SevenNet-0 (machine-learned potential) gives an iron substitutional on tantalum (7-fold site) in Ta₃B₄ (No. 71) (1 in 15) a ΔE_sub of 1.71 eV.
DFT (r2SCAN) predicts that the (100) surface of Hf2Ir (I4/mmm) (8.1 Å film) has an average nearest-neighbor distance ⟨dNN⟩ of 2.706 Å, a film thickness measured between the outermost atomic centers of 6.348 Å and a shortest interatomic distance d_min of 2.645 Å.
PET-OMAD-S (machine-learned potential) predicts that a neutral La vacancy (next to 3 Bi and 3 Te) in La6Bi3SbTe2 (C2/m) (36-atom cell, from the pure elements) has a formation enthalpy of 2.37 eV.
HSE12s gives Bi substituting for Ti (site 3 of 3) in Hf2ZrTi3N6 (Cm) (16.7% Bi) (remark: doubtful: the cells may differ in a second way, such as a distortion that only some of them made, so their differences needn't come from the stated change) a mean density of states in a window of roughly ±0.4 eV centred on EF of 0.186 states/eV per atom.
DFT (PBEsol) gives a copper substitutional on palladium in CaPt₃PdB (No. 191) (1 in 6) a mean density of states in a window of roughly ±0.4 eV centred on EF of 0.424 states/eV per atom.
r2SCAN+D3(BJ) gives a titanium substitutional on zirconium in ZrRu₃C (No. 221) (1 in 8) a mean density of states in a window of roughly ±0.4 eV centred on EF of 0.306 states/eV per atom.
HISS gives Mn substituting for Fe in Fe2Pd5 (P-1) (1 in 8) a mean density of states in a window of roughly ±0.4 eV centred on EF of 0.247 states/eV per atom, a spin polarization near the Fermi level of -24.76 %, a net μ_spin per cell of 32.88 μ_B and a largest single-site spin moment (m_max) of 4.487 μ_B.
HISS predicts that the (100) surface plane of InAl₄N₅ (No. 82) (10.6 Å film) has a calculated direct band gap of 2.736 eV. In experiments on Al0.8In0.2N (alloy, P63mc), the band gap is 4.24 eV (film, along c, 300 K, spectroscopic ellipsometry).
DFT (r2SCAN) predicts that HfNb2WN4 (P-6m2) has a cell length a of 2.975 Å and a c-axis lattice parameter of 11.20 Å.
r2SCAN+SOC predicts that the (11-20) surface plane of Ta₄CN₃ (No. 187) (7.4 Å film) has a mean density of states in a window of roughly ±0.2 eV centred on EF of 0.474 states/eV per atom.
r2SCAN+D3(BJ) predicts that P substituting for N (site 2 of 8) in InAl7N8 (Pm) (1 in 16) (remark: doubtful: it includes the strain energy of another functional's geometry) has a ΔE_sub of 3.34 eV.
B3PW91 predicts that a neutral Ru vacancy in Nb2RuSi2 (C2/m) (30-atom cell) has a calculated energy gap between occupied and unoccupied states of 0.000 eV.
rMGGAC gives the (001) surface of VSn (I4/mmm) (7.4 Å film) a workfunction of 4.25 eV.
HSEsol predicts that the (100) surface plane of Cs₂GeI₄ (No. 139) (8.7 Å film) has a calculated direct band gap of 1.496 eV.
DFT (PBEsol) predicts that Ba₂AlGa₃Se₈ (No. 6) has a cell volume per atom of 28.3 A^3/atom.
TM predicts that the (101) surface of Sc3Zn2In (P4/mmm) (9.5 Å film) has a mean density of states in a window of roughly ±0.2 eV centred on EF of 0.984 states/eV per atom.